DFT results

[DFT-r2SCAN] ErRh3C [Pm-3m]: net spin moment = 0.6 Bohr magnetons per atom
[DFT-PBE] tetragonal Nb2CN [P4/nmm]: electronic DOS in a window of about ±0.2 eV centered on the Fermi energy = 0.420 states/eV per atom
[DFT (LDA)] trigonal InBPAs [P3m1], +0.8% isotropic strain within the (10-10) plane: computed band gap = 0.0 eV
[DFT (LDA)] CaSnO2 [P4mm]: harmonic average of the effective mass of holes over crystal directions = 1.175 mₑ
[CHGNet 0.3.0 (machine-learned potential)] cubic Mg3Cd [Pm-3m], under uniaxial strain of +0.8% in the [001] direction: lowest Γ-point phonon frequency excluding acoustic modes (imaginary reported as negative) = 39.43 1/cm
[DFT-PBEsol] Zn2Hg2Se3Te [Pm], -1.2% uniaxial strain along [100]: first-shell Te bond distance (max.) = 2.748 angstrom, mean lateral strain ε_lat = 0.394 %
[rev-vdW-DF2] monoclinic As4SeO [Pc], at p = 2 GPa: cell volume per atom = 19 Å3/atom
[PET-OMat-S (machine-learned potential)] tetragonal LuCrAsS [P4/nmm] (remark: doubtful: it relaxed to a cell whose proportions differ from the given one's by over 8%): E_form = -0.8 eV atom⁻¹
[DFT-PBE] Hf2ZrC3 [P2/m]: electronic DOS in a window of about ±0.4 eV centered on the Fermi energy = 0.145 states/eV per atom
[DFT-r2SCAN] zinc-blende ZnS [F-43m]: E_form = -1.0 eV atom⁻¹; vs experiment: formation enthalpy = -1.072 eV/atom (sphalerite, 298 K)
[PET-OMat-S+D3(BJ) (machine-learned potential)] 2H-ScCuO2 [P63/mmc], +2.4% isotropic strain within the (10-10) plane: strain energy per atom = 14.39 meV/atom, mean in-plane stress (negative in compression) = 7.361 GPa
[DFT-PBE] fluorite-type magnesium difluoride, under uniaxial strain of -2% in the [110] direction: cell volume per atom = 10 Å3/atom; vs experiment: unstrained MgF2 (P42/mnm): volume = 10.73 Å³/atom (diffraction)